First-principles data

1. SnHfPb2O6 (Pmm2), +3.6% biaxial strain parallel to (001): HSE06@PBE calculated min. direct gap 3.406 eV
2. Sc2GeSiO7 (Cm): DFT-PBEsol calculated min. direct gap 4.617 eV
3. CdMg3S4 (P-43m), -4.5% biaxial strain parallel to (111): GW (G₀W₀@PBEsol) calculated min. direct gap 3.937 eV
4. Nb2TaPO10 (P4mm), constrained to the TaNb2VO10 lattice: DFT-PBEsol calculated min. direct gap 0.310 eV
5. AlGaIn2S6 (R3): HSE06@PBE calculated min. direct gap 2.029 eV
6. Mo2W2SSe7 (P3m1), -1.6% biaxial strain parallel to (0001): PBE0@PBE calculated min. direct gap 2.361 eV
7. TiSiC2 (P3m1), under uniaxial strain of -2% in the [0001] direction: DFT-HSE06 calculated min. direct gap 2.271 eV
8. ZrHfO4 (I-4m2), on the lattice of ZrTiO4: PBEsol+U calculated min. direct gap 4.286 eV
9. Ba2TiSnO6 (P4/mmm): LDA (VWN) calculated min. direct gap 2.819 eV
10. Zn3MgO4 (Pm), at 8 gigapascals: DFT-PBE calculated min. direct gap 1.366 eV; vs measured: Mg0.25Zn0.75O (alloy, wurtzite, P63mc): band gap 3.8 eV (film, 300 K, optical absorption)
11. layered hexagonal AlN (P63/mmc), +2.4% uniaxial strain along [0001], other dimensions held: B3LYP calculated min. direct gap 4.896 eV; vs measured: AlN (F-43m): smallest direct gap 5.93 eV (film, spectroscopic ellipsometry)
12. β-TaNO (P21/c), -2.4% uniaxial strain along [001]: DFT-PBE calculated min. direct gap 2.030 eV; vs measured: unstrained TaNO (P21/c): smallest direct gap 2.67 eV (powder, optical)